First-principles data

CuCrS<sub>2</sub> [R3m], (11-20) slab, 5.2 Å thin film by SCAN => largest spin moment on one atom 3.221 μB
AlInGa2P3As [Pm] by DFT (LDA) (remark: doubtful) => mean electron mass 0.13 m_e
SrGaAlTe<sub>4</sub> [I222], Cs<sub>Sr</sub>, 1 of 4 replaced by PET-OMat-S (machine-learned potential) => substitution energy 1.73 eV
SnSi<sub>4</sub>C<sub>5</sub> [I-4m2] by HSEsol => calculated widest gap near the Fermi level 1.871 eV, calculated gap between filled and empty levels 1.871 eV
V2Sn2S6TeSe [P3m1] by HSE03 => largest spin moment on one atom 1.592 μB
cubic SrF<sub>2</sub>, Y<sub>Sr</sub>, 1 of 8 replaced by DFT-PBEsol => substitution energy 1.91 eV
SiC [Pmma], (100) slab, 6.0 Å thin film by Tersoff (force field) => surface energy 1.02 J/m2; vs experiment: SiC (phase not stated): mean surface energy 2.8 J/m² (ceramic)
NbMoB<sub>4</sub> [P6/mmm] by SevenNet-l3i5 (machine-learned potential) (remark: without LO-TO splitting) => top optical phonon 753 cm-1
Hf<sub>2</sub>Zr<sub>3</sub>S<sub>10</sub>, 2D sheet by DFT-r2SCAN => electron affinity 5.20 eV
GaAl<sub>4</sub>As<sub>4</sub>Sb [R3m], Ga<sub>Al</sub><sup>×</sup> (site 3 of 4), 40-atom cell, μ<sub>i</sub> = μ<sub>i</sub>(pure element) by PET-MAD-S 1.6 (machine-learned potential) => defect formation energy 0.35 eV
Cs<sub>2</sub>NaCl<sub>3</sub> [P-3m1], V<sub>Cl</sub><sup>×</sup> (3-fold site), supercell of 24 atoms by DFT-PBEsol (remark: doubtful: the moment doesn't fit the electron count, so bands are partly filled on this k-mesh) => calculated widest gap near the Fermi level 3.900 eV, calculated gap between filled and empty levels 0.000 eV
VCo2Sn [Fm-3m], (110) surface, 6.4 Å film by DFT-PBE => density of states within about 0.2 eV of the Fermi level 1.245 states/eV per atom, spin polarisation near the Fermi level 36.97 %, largest spin moment on one atom 0.860 μB
Ga<sub>2</sub>TeSe [P-6m2] by PBE+D3(BJ) => lattice constant a 3.940 Å, lattice constant c 16.20 Å
NaCl-type RbH by PET-OMat-S (machine-learned potential) => volume 27.7 Å³/atom; vs experiment: volume 27.50 Å³/atom (diffraction)
InAuCuSb [P3m1], (11-20) surface, 8.6 Å film by DFT-PBEsol (remark: doubtful: it includes the strain energy of another functional's geometry) => surface energy 1.00 J/m2
SnGe [R-3m] by DFT-PBE (remark: doubtful) => density of states within about 0.2 eV of the Fermi level 0.030 states/eV per atom